DFT results

Task: estimate the r2SCAN+rVV10 result for TiHf2S5Se [Cm] (remark: doubtful).
Answer: electron effective mass m* 0.62 m_0

Q: What does r²SCAN give for chalcopyrite CdGeP2 [I-42d] (+3% biaxial strain in the (001) plane)?
A: The volume is 23 Å3/atom.
Measurements on unstrained CdGeP2 (I-42d) find a volume of 22.15 Å³/atom (diffraction).

Q: What does BEEF-vdW give for orthorhombic LaAu₂ [No. 65]?
A: The D(E) averaged from about 0.4 eV below to about 0.4 eV above EF is 0.790 states/eV per atom.

Task: estimate the PET-MAD-S 1.6 (machine-learned potential) result for tetragonal BiTaO₄ [No. 141].
Answer: bulk modulus K 117 GPa